DFT results

r2SCAN predicts that CuVO3 (space group #161) has an average volume per atom of 9.9 Å³/atom.

r2SCAN predicts that HfMo2O6 (space group P21) has an average volume per atom of 11.6 Å³/atom.

r2SCAN predicts that HfMo2O5 (space group #14) has an average volume per atom of 11.5 Å³/atom.

r2SCAN predicts that Hf3MoN6 (space group #11) has an average volume per atom of 12.5 Å³/atom.

r2SCAN+rVV10 gives Bi2Ni2S5 (space group #2) an average volume per atom of 20.8 Å³/atom.

r2SCAN predicts that PbHf2O2 (space group #139) has an average volume per atom of 15.8 Å³/atom.

r2SCAN predicts that Mg6Ni18Ge8Si7 (space group #200) (nonmagnetic calculation) has an average volume per atom of 12.7 Å³/atom.

r2SCAN+rVV10 gives DyAl2PBr6 (space group #143) an average volume per atom of 28.2 Å³/atom.

r2SCAN predicts that Ba3Zn3Bi4 (space group R-3m) has an average volume per atom of 32.9 Å³/atom.

r2SCAN+rVV10 gives Zn2Nb2Se5 (space group #29) an average volume per atom of 22.2 Å³/atom.

r2SCAN+rVV10 predicts that LaNbF7 (space group C2/c) has an average volume per atom of 13.1 Å³/atom.

r2SCAN+rVV10 gives Fe3Sb2 (space group #166) an average volume per atom of 16.8 Å³/atom.

r2SCAN predicts that LiAlH4 (space group #62) has an average volume per atom of 9.5 Å³/atom. In experiments on LiAlH4 (P21/c), the volume is 11.47 Å³/atom (diffraction).

r2SCAN predicts that NiIn4C2 (space group P-3) has an average volume per atom of 19.2 Å³/atom.

r2SCAN+U predicts that Mg2AlCr2F15 (space group #1) has an average volume per atom of 12.9 Å³/atom.

r2SCAN gives BaFe2O3 (space group #141) an average volume per atom of 15.3 Å³/atom.

r2SCAN gives CuGaMoO5 (space group #129) an average volume per atom of 14.2 Å³/atom.

r2SCAN predicts that GaSi3N5 (space group #6) has an average volume per atom of 10.6 Å³/atom.

r2SCAN+rVV10 gives GeTaWS7 (space group #10) an average volume per atom of 20.7 Å³/atom.

r2SCAN predicts that Ca2LaGaS5 (space group #62) has an average volume per atom of 23.4 Å³/atom.

r2SCAN gives Fe3Ru3Ag (space group #25) an average volume per atom of 13.5 Å³/atom.

r2SCAN+rVV10 predicts that CuHgPCl (space group #12) has an average volume per atom of 23.6 Å³/atom.

r2SCAN+rVV10 predicts that Tl2SiF6 (space group #225) has an average volume per atom of 16.1 Å³/atom.

r2SCAN+rVV10 gives Ag3GaSnO5 (space group #2) (nonmagnetic calculation) an average volume per atom of 13.3 Å³/atom.